Calculated properties

crystal; space group; case; theory; remark; result; measured
orthorhombic Sn₂SSe; Pmn2₁; -; HSE06; -; computed band gap 1.05 eV; -
InGaS2; P-6m2; -1.2% uniaxial strain along [0001]; PBE+D3(BJ); -; mean transverse strain 0.137 %; -
cubic Cs₂NaScF₆; Fm-3m; -; LDA; -; "shear modulus (Hill average) 26.56 GPa; Young's modulus (Hill average) 68.06 GPa; elastic constant C11 85.57 GPa; elastic constant C12 35.04 GPa; elastic constant C44 27.46 GPa"; -
rhombohedral Zr₆CN₃; R3; -; PBE; -; "lattice constant a 5.680 Å; lattice constant c 15.83 Å; density 6.772 g/cm³; mean distance to the nearest neighbour 2.275 Å; shortest distance from Zr to its first shell of neighbours 2.270 Å; longest distance from Zr to its first shell of neighbours 2.330 Å"; -
cubic Sr₂TiSnO₆; Fm-3m; +3% uniaxial strain along [110]; PBEsol; doubtful; mean electron effective mass 2.06 m_e; -
Zn2HfTiO6; C2/m; -; PBEsol; doubtful; hole mass (harmonic mean over directions) 0.817 m_e; -
rhombohedral PbSnO₂; R3m; -3% biaxial strain in the (0001) plane; LDA; -; volume 16.9 Å³/atom; -
KGe3P3; Pmc21; -; LDA; -; "density 3.460 g/cm³; mean distance to the nearest neighbour 2.452 Å; lattice constant a 3.612 Å; lattice constant b 8.931 Å; lattice constant c 10.41 Å; mean distance from the K site to its 6 nearest neighbours 3.253 Å"; -
monoclinic Sn₄S₅Se₃; Cm; -1.5% biaxial strain in the (001) plane; PBE; -; "energy relative to the unstrained cell 3.124 meV/atom; mean in-plane stress, positive in tension -1.316 GPa"; -
cubic CsRbMnH₆; F-43m; -; SCAN; -; largest spin moment on one atom 3.045 μB; -
monoclinic SiO₂; C2/c; +3% uniaxial strain along [001]; revPBE+D3(BJ); -; computed smallest direct gap 6.069 eV; unstrained SiO2 (P42/mnm): optical gap 8.75 eV (single crystal, 290 K, optical absorption threshold)
tetragonal WMoGeSi₃; P4mm; -; LDA; -; volume 13.6 Å³/atom; -
monoclinic TiWO₅; Pm; -; r2SCAN; -; volume 12.0 Å³/atom; -
orthorhombic BN; Fmm2; +1.2% biaxial strain in the (010) plane; rev-vdW-DF2; -; lowest optical phonon at the zone centre (negative if imaginary) 748.9 cm⁻¹; -
orthorhombic MnCoPdNi; Pmmm; -; LDA; -; "density of states within about 0.2 eV of the Fermi level 1.402 states/eV per atom; mean Fermi velocity 2.222 10⁵ m/s; spin polarisation near the Fermi level -15.47 %; largest spin moment on one atom 3.122 μB"; -
trigonal HgZnSTe; P3m1; -; LDA; without LO-TO splitting; highest zone-center phonon frequency 302 cm-1; -
tetragonal Hg₂SeTe; P-4m2; -; MACE-MPA-0 (machine-learned potential); -; volume 34.1 Å³/atom; -
InSbTe₃; -; freestanding sheet; r2SCAN; doubtful; ionization energy 4.92 eV; -
tetragonal Pb₂TiNbO₆; P4/mmm; -; r2SCAN; -; volume 12.8 Å³/atom; -
CsMnCl3; R-3m; +3% uniaxial strain along [1-100]; PET-OMat-S (machine-learned potential); not the ground state; "energy relative to the unstrained cell 1.977 meV/atom; uniaxial stress, positive in tension 0.705 GPa"; -
tetragonal Ca₂ZnO₂Cl₂; I4/mmm; at 5 GPa; PBEsol; -; mean electron effective mass 0.70 m_e; -
monoclinic In₂Al₂S₅O; C2; -1% uniaxial strain along [100]; PBEsol; -; mean electron effective mass 0.15 m_e; -
LaGa2; P6/mmm; -; PBEsol; -; volume 23.3 Å³/atom; volume 23.79 Å³/atom (diffraction)
Nb2S2SeTe; P3m1; P3m1 order with 27% unlike pairs; MACE-MPA-0 (machine-learned potential); doubtful: it includes the strain energy of another functional's geometry; formation energy -0.80 eV/atom; -